DFT results

formula  space group  system  method  remark  result  experimental value
Hf2Cu3Ga  R-3m  -  GGA-PBEsol  -  lowest optical phonon at the zone centre (negative if imaginary) 102.3 cm⁻¹  -
τ-MnAl  P4/mmm  -0.5% uniaxial strain along [100]  r²SCAN  -  volume 13.4 Å³ per atom  -
aluminum orthoniobate (AlNbO4)  F-43m  -  r²SCAN  -  formation energy -3.04 eV per atom  -
Co4PtNi  P6/mmm  at 3 GPa  r²SCAN  -  density of states within about 0.2 eV of the Fermi level 0.729 states/eV per atom; spin polarisation near the Fermi level -64.37 %; largest spin moment on one atom 2.090 μB  -
ZnMn3Te4  R3m  -  HSE12s  not the ground state  calculated band gap 1.77 eV  -
Ti4CdAg  P4/mmm  -  MACE-MPA-0 (machine-learned potential)  -  volume 17.8 Å³ per atom  -
Nb4Ru  R-3m  -  rev-vdW-DF2  -  volume 17.1 Å³ per atom  -
KCoSe2  R3m  -  ωB97X  -  calculated smallest direct gap 6.360 eV  -
WRu3C4  R3m  -  mBEEF  -  density of states within about 0.2 eV of the Fermi level 0.436 states/eV per atom  -
Al3AsSb2  Pmm2  -  mBJ  -  hole mass (harmonic mean over directions) 0.346 m_e  -
CuScSi2O6  R32  -  HSEsol  -  calculated smallest direct gap 3.258 eV  -
Y2CuAgSe4  Cm  -  r2SCAN+D3(BJ)-ATM  -  calculated band gap 1.72 eV  -
CaMgAuAl  Cmc21  -  GGA-PBEsol  without LO-TO splitting  highest zone-center phonon frequency 284 cm⁻¹  -
Pd5Pt  P4/mmm  -  r²SCAN  -  lattice constant a 2.765 Å; lattice constant c 11.75 Å; density 13.44 g/cm³; mean distance to the nearest neighbour 2.764 Å  -
Y4GaN5  Immm  on the lattice of Sc4GaN5  GGA-PBEsol  -  lowest optical phonon at the zone centre (negative if imaginary) -201.5 cm⁻¹  -
Ca2In  I4/mmm  -  optB88-vdW  -  formation energy -0.36 eV per atom  -
Au4SnSiBi4  Pm  +0.75% biaxial strain in the (001) plane  r²SCAN  -  volume 26.4 Å³ per atom  -
Mg2AsPS6  R3  -  rVV10  without LO-TO splitting  highest zone-center phonon frequency 529 cm⁻¹  -
zinc-blende magnesium selenide  -  -0.75% biaxial strain in the (110) plane  WC  -  energy relative to the unstrained cell 0.673 meV/atom; mean in-plane stress, positive in tension -0.541 GPa  -
GaAl6N4As3  R3m  -  r²SCAN  -  formation energy -0.61 eV per atom  -
Na2MoBr6  R-3  -3% uniaxial strain along [11-20]  r2SCAN+rVV10  -  density of states within about 0.2 eV of the Fermi level 0.356 states/eV per atom; spin polarisation near the Fermi level 100 %; largest spin moment on one atom 1.674 μB; energy relative to the unstrained cell 2.090 meV/atom; uniaxial stress, positive in tension -0.750 GPa  -
1T-hafnium(IV) selenide  P-3m1  +1% uniaxial strain along [0001]  TPSSh  -  calculated smallest direct gap 2.075 eV  unstrained HfSe2 (1T, P-3m1): smallest direct gap = 2.02 eV (reflectivity)
L12 TiPt3  -  -  r²SCAN  -  formation energy -0.92 eV per atom  -
LaCuGa2Al  Imm2  -  SevenNet-l3i5 (machine-learned potential)  -  bulk modulus 76 GPa  -